{"formula": "orthorhombic YBr2F", "sg": "Immm", "xc": "hybrid DFT (HSE06)", "theoretical minimum vertical gap between the valence and conduction bands [eV]": 4.88, "theoretical band gap including spin-orbit coupling [eV]": 4.68}
{"formula": "rhombohedral Bi2CdZrO6", "sg": "R3", "xc": "hybrid DFT (HSE06)", "theoretical minimum vertical gap between the valence and conduction bands [eV]": 4.33, "theoretical band gap including spin-orbit coupling [eV]": 3.66, "theoretical direct gap Eg,dir with spin-orbit coupling included [eV]": 3.79}
{"formula": "NdDy2In3Se6", "sg": "C2/m", "xc": "hybrid DFT (HSE06)", "remark": "4f levels left out", "theoretical minimum vertical gap between the valence and conduction bands [eV]": 1.59}
{"formula": "monoclinic LiV(HPO4)(PO4)", "sg": "P21", "xc": "hybrid DFT (HSE06)", "theoretical minimum vertical gap between the valence and conduction bands [eV]": 2.73}
{"formula": "tetragonal Mn(BH4)2 (manganese borohydride)", "sg": "I41/acd", "xc": "hybrid DFT (HSE06)", "theoretical minimum vertical gap between the valence and conduction bands [eV]": 5.35}
{"formula": "hexagonal CsY2InS4", "sg": "P-6m2", "xc": "r²SCAN+rVV10", "theoretical minimum vertical gap between the valence and conduction bands [eV]": 2.36}
{"formula": "trigonal KMnFeCl6", "sg": "P312", "xc": "hybrid DFT (HSE06)", "theoretical minimum vertical gap between the valence and conduction bands [eV]": 2.33}
{"formula": "tetragonal ThTiO4", "sg": "I41/amd", "xc": "DFT (r2SCAN)", "theoretical minimum vertical gap between the valence and conduction bands [eV]": 4.54, "theoretical band gap including spin-orbit coupling [eV]": 4.25}
{"formula": "monoclinic C14H11N3S", "sg": "C2", "xc": "hybrid DFT (HSE06)", "theoretical minimum vertical gap between the valence and conduction bands [eV]": 3.42, "theoretical band gap including spin-orbit coupling [eV]": 3.34}
{"formula": "rhombohedral InPo", "sg": "R3m", "xc": "hybrid DFT (HSE06)", "theoretical minimum vertical gap between the valence and conduction bands [eV]": 0.09, "theoretical band gap including spin-orbit coupling [eV]": 0.06, "theoretical direct gap Eg,dir with spin-orbit coupling included [eV]": 0.14}
{"formula": "cubic CaCu3Ge4O12", "sg": "Im-3", "xc": "hybrid DFT (HSE06)", "theoretical minimum vertical gap between the valence and conduction bands [eV]": 4.02}
{"formula": "cubic BeCr2S4", "sg": "Fd-3m", "xc": "hybrid DFT (HSE06)", "theoretical minimum vertical gap between the valence and conduction bands [eV]": 2.30}
{"formula": "monoclinic Fe2Cr3O12", "sg": "P21/c", "xc": "hybrid DFT (HSE06)", "theoretical minimum vertical gap between the valence and conduction bands [eV]": 3.26}
{"formula": "Ag2AuInBr6", "sg": "R3", "xc": "hybrid DFT (HSE06)", "theoretical minimum vertical gap between the valence and conduction bands [eV]": 2.20, "theoretical band gap including spin-orbit coupling [eV]": 2.05, "theoretical direct gap Eg,dir with spin-orbit coupling included [eV]": 2.13}
{"formula": "monoclinic C13H18N4O3", "sg": "C2/c", "xc": "r²SCAN+rVV10", "theoretical minimum vertical gap between the valence and conduction bands [eV]": 3.36}
{"formula": "Ge3N4", "sg": "P31c", "xc": "hybrid DFT (HSE06)", "theoretical minimum vertical gap between the valence and conduction bands [eV]": 3.84, "theoretical band gap including spin-orbit coupling [eV]": 3.80}
{"formula": "triclinic Tl2GaTiBr6", "sg": "P-1", "xc": "hybrid DFT (HSE06)", "theoretical minimum vertical gap between the valence and conduction bands [eV]": 2.48, "theoretical band gap including spin-orbit coupling [eV]": 2.40}
{"formula": "orthorhombic FrAlCl4", "sg": "Pnma", "xc": "r²SCAN+rVV10", "theoretical minimum vertical gap between the valence and conduction bands [eV]": 6.07, "theoretical band gap including spin-orbit coupling [eV]": 6.06, "theoretical direct gap Eg,dir with spin-orbit coupling included [eV]": 6.06}
{"formula": "cubic Cs6MgBr8", "sg": "Fm-3m", "xc": "hybrid DFT (HSE06)", "theoretical minimum vertical gap between the valence and conduction bands [eV]": 4.98, "theoretical band gap including spin-orbit coupling [eV]": 4.76, "theoretical direct gap Eg,dir with spin-orbit coupling included [eV]": 4.81}
{"formula": "Tl2ScPuS4", "sg": "P2/m", "xc": "hybrid DFT (HSE06)", "theoretical minimum vertical gap between the valence and conduction bands [eV]": 1.73}
{"formula": "monoclinic KCaCuH4", "sg": "P21/m", "xc": "hybrid DFT (HSE06)", "theoretical minimum vertical gap between the valence and conduction bands [eV]": 3.84, "theoretical band gap including spin-orbit coupling [eV]": 3.79}
{"formula": "C12H24CdN10O10", "sg": "P-1", "xc": "r²SCAN+rVV10", "theoretical minimum vertical gap between the valence and conduction bands [eV]": 3.66}
{"formula": "cubic TlCl (thallous chloride)", "sg": "Pm-3m", "expt.": "smallest direct gap = 3.41 eV (CsCl structure, 4.2 K, X6+ to X6-), band gap = 3.2 eV (single crystal, luminescence excitation spectra)", "xc": "r²SCAN+rVV10", "theoretical minimum vertical gap between the valence and conduction bands [eV]": 2.36, "theoretical band gap including spin-orbit coupling [eV]": 1.76}
{"formula": "monoclinic Mn2Ge3O8", "sg": "C2/m", "xc": "hybrid DFT (HSE06)", "theoretical minimum vertical gap between the valence and conduction bands [eV]": 3.32}
{"formula": "Ba2CuF6", "sg": "C2/m", "xc": "hybrid DFT (HSE06)", "theoretical minimum vertical gap between the valence and conduction bands [eV]": 4.41}
{"formula": "orthorhombic LiLa4CoO8", "sg": "Cmmm", "xc": "hybrid DFT (HSE06)", "theoretical minimum vertical gap between the valence and conduction bands [eV]": 3.51}
{"formula": "monoclinic C18H17ClFNOS", "sg": "P21", "xc": "r²SCAN+rVV10", "theoretical minimum vertical gap between the valence and conduction bands [eV]": 2.98}
{"formula": "hexagonal YHCl2", "sg": "P63/mmc", "xc": "hybrid DFT (HSE06)", "theoretical minimum vertical gap between the valence and conduction bands [eV]": 5.36, "theoretical band gap including spin-orbit coupling [eV]": 5.34}
{"formula": "Ba2MgC6O6N6", "sg": "R-3", "xc": "hybrid DFT (HSE06)", "theoretical minimum vertical gap between the valence and conduction bands [eV]": 5.70, "theoretical band gap including spin-orbit coupling [eV]": 5.70}
{"formula": "Pb(XeF2)3(AsF6)2", "sg": "C2/m", "xc": "r²SCAN+rVV10", "theoretical minimum vertical gap between the valence and conduction bands [eV]": 3.34, "theoretical band gap including spin-orbit coupling [eV]": 3.22}
{"formula": "Al2TiCl8", "sg": "C2/c", "xc": "hybrid DFT (HSE06)", "theoretical minimum vertical gap between the valence and conduction bands [eV]": 3.12}
{"formula": "NiAs2O6", "sg": "P-31m", "xc": "GW (G₀W₀@r²SCAN)", "theoretical minimum vertical gap between the valence and conduction bands [eV]": 4.63, "theoretical band gap including spin-orbit coupling [eV]": 4.47, "quasiparticle weight at the valence band maximum": 0.70, "Z_CBM": 0.82}